AlGaCdTe4 (No. 82) was studied in r²SCAN, where its volume equals 33.0 Å³/atom. Within PBE, Pd3MnGe (No. 129) is found to have a volume of 16.0 Å³/atom. As measured, Bi2Ni3S2 (C2/m) has a volume of 18.28 Å³/atom (diffraction). Bi2Ni3S2 (No. 199) was studied in r²SCAN, where its volume equals 18.2 Å³/atom. Within r2SCAN+rVV10, HgAu2SeS (Cm) is found to have a volume of 24.1 Å³/atom. Within r²SCAN, Mg3LiK4H12 (No. 229) is found to have a volume of 12.9 Å³/atom. TiZnBa3N4 (No. 129) was studied in r²SCAN, where its volume equals 19.3 Å³/atom. Os5Nb3Si4 (No. 6) was studied in PBE, where its volume equals 14.8 Å³/atom. Mo6BaSe2S6 (No. 148) was studied in PBE, where its volume equals 20.6 Å³/atom. In the lab, Rb2SbCl6 (Fm-3m) shows a volume of 28.96 Å³/atom (293 K, diffraction). Rb2SbCl6 (No. 123) was studied in r²SCAN, where its volume equals 30.0 Å³/atom. Within PBE0, SrGeB2O6 (No. 148) is found to have a volume of 10.8 Å³/atom. Within r²SCAN, Tl2Nb3Se6 (R32) is found to have a volume of 24.6 Å³/atom. V2WSi (Ama2) was studied in r²SCAN, where its volume equals 13.4 Å³/atom. In experiments on NpSi (Pnma), the volume is 21.18 Å³/atom (diffraction). Within r²SCAN, NpSi (No. 62) is found to have a volume of 22.6 Å³/atom. Zn3LuN3 (No. 194) was studied in HSE06, where its volume equals 12.1 Å³/atom. Within r2SCAN+U, VNa3O4 (No. 31) (without spin polarization) is found to have a volume of 14.7 Å³/atom. CoRbO2 (No. 122) was studied in r²SCAN, where its volume equals 15.9 Å³/atom. Within r²SCAN, RuBa8Si (No. 129) is found to have a volume of 55.5 Å³/atom. Within r²SCAN, NdCu2Ga2 (I4/mmm) is found to have a volume of 17.7 Å³/atom. Within r2SCAN+rVV10, KBiTi2O6 (P4mm) is found to have a volume of 12.4 Å³/atom. Within r²SCAN, AlCr2Si3 (No. 5) (without spin polarization) is found to have a volume of 12.1 Å³/atom. Co2ThAs2 (No. 139) was studied in r²SCAN, where its volume equals 16.6 Å³/atom. Within r²SCAN, Li4Ge7O16 (No. 166) is found to have a volume of 10.0 Å³/atom. FrAt (Pm-3m) was studied in r2SCAN+rVV10, where its volume equals 52.2 Å³/atom. Within r2SCAN+U, FeRaF6 (No. 12) is found to have a volume of 14.8 Å³/atom.